Simulation summary

GGA-PBEsol gives α-rubidium azide a K_0 of 20 GPa. As measured, RbN3 (I4/mcm) has a bulk modulus of 18.4 GPa (295 K, in-situ high-pressure X-ray diffraction).